DFT results

HSE06 run on trigonal MgLaAg₂Ga₂ (P3̄m1) finished: bulk modulus = 69 GPa
PBEsol+DMFT run on Mn3FeAg2Al6 (I4mm) finished: theoretical band gap = 0.0 eV
PET-OMAD-S (machine-learned potential) run on Mg5Y3 (I4/mmm) finished: energy of formation = -0.1 eV per atom
r2SCAN+D3(BJ) run on TiSnPt2S7Te (Cm) finished: mean electron mass = 0.37 electron masses
r2SCAN run on monoclinic GaAlS₂Se (Cm), +2.4% uniaxial strain parallel to [010] finished: longest distance from S to its first shell of neighbours = 2.331 Å, mean transverse strain = -0.491 %
PBEsol run on monoclinic GaAl₃N₂P₂ (Pm) finished: longitudinal speed of sound in a polycrystal = 7.989 km/s, transverse speed of sound in a polycrystal = 4.415 km/s, elastic Debye temperature = 595.6 K
mBEEF run on tetragonal LaZr₂Ir₂ (I4/mmm) finished: volume = 22 Å³ per atom
r2SCAN+rVV10 run on orthorhombic AlVO₄ (Cmcm) finished: energy of formation = -2.9 eV per atom
vdW-DF-cx run on hexagonal ScTa₅ (P6̄2m) (remark: doubtful: it includes the strain energy of another functional's geometry) finished: energy of formation = 0.3 eV per atom
PET-OMat-S (machine-learned potential) run on CdBeSSe (P3m1) finished: bulk modulus = 59 GPa
r2SCAN run on rhombohedral Pb₄SnS₄Se (R3̄m), (0001)-plane biaxial strain: -2% finished: energy relative to the unstrained cell = 5.637 meV/atom, mean in-plane stress, positive in tension = -1.711 GPa
r2SCAN run on rhombohedral C₃Si₁₁ (R3m) finished: energy of formation = 0.3 eV per atom
rSCAN run on tetragonal SrNiGe (P4/nmm) (remark: doubtful: it includes the strain energy of another functional's geometry) finished: energy of formation = -0.5 eV per atom
HSE06 run on Cu3Au-type Pt₃In, +3.6% uniaxial strain parallel to [001] (remark: without LO-TO splitting) finished: top optical phonon = 183 cm⁻¹
HSE06 run on tetragonal TiAuIn₂ (P4/mmm) finished: elastic Debye temperature = 254.4 K
HSE06 run on monoclinic Zn₂HfO₄ (C2/m) finished: theoretical band gap = 4.6 eV
PET-OMat-S (machine-learned potential) run on rhombohedral Cd₆MgTe₇ (R3m) (remark: without LO-TO splitting) finished: top optical phonon = 254 cm⁻¹
PBEsol run on PdNiGaAl (P4mm) finished: elastic constant C13 = 157.2 GPa, elastic constant C33 = 199.6 GPa, elastic constant C44 = 86.60 GPa, Drude plasma energy (mean over directions) = 7.152 eV, Drude plasma energy (in the basal plane) = 7.222 eV, Drude plasma energy (along c) = 7.009 eV
r2SCAN+D3(BJ) run on AcF2I (P-3m1) (remark: without LO-TO splitting) finished: top optical phonon = 334 cm⁻¹
HSE06 run on tetragonal ScRuZn₂ (I4/mmm), constrained to the YRuZn₂ lattice finished: theoretical band gap = 0.0 eV
PET-MAD-S 1.6 (machine-learned potential) run on rhombohedral Mg₆BeSe₃Te₄ (R3m) (remark: without LO-TO splitting) finished: top optical phonon = 499 cm⁻¹
PBEsol+DMFT run on trigonal VPtS₃Te (P3m1), constrained to the SnPtS₃Te lattice finished: theoretical band gap = 0.0 eV
MS0 run on rhombohedral CuNO₃ (R3̄c) finished: volume = 10 Å³ per atom
PBEsol run on trigonal CsAu₃S₂ (P3̄m1) finished: volume = 29 Å³ per atom [observed: volume 28.11 Å³/atom (diffraction)]
HSE06 run on SrO2 (Immm) finished: energy relative to the C2/c structure = 10.30 meV/atom
PET-OMat-S (machine-learned potential) run on Nb2CN (Amm2) finished: volume = 12 Å³ per atom
PBEsol run on TaNbVN3 (Cm) finished: elastic Debye temperature = 739.1 K
PBEsol run on monoclinic LaNiGa (C2/m) finished: volume = 20 Å³ per atom [observed: LaNiGa (P21/c): volume 20.64 Å³/atom (diffraction)]
rVV10 run on TlPN2 (Fd-3m) (remark: without LO-TO splitting) finished: top optical phonon = 1211 cm⁻¹
HSE06 run on rhombohedral In₃Al₂P₂As₃ (R3m) finished: theoretical smallest direct gap = 1.372 eV
CHGNet 0.3.0 (machine-learned potential) run on orthorhombic MoS₃ (Imma), (001)-plane biaxial strain: -2% finished: energy relative to the unstrained cell = 5.121 meV/atom, mean in-plane stress, positive in tension = -1.865 GPa
HSE06+D3(BJ) run on monoclinic C₂F₆S (P2₁/m) finished: theoretical band gap = 6.8 eV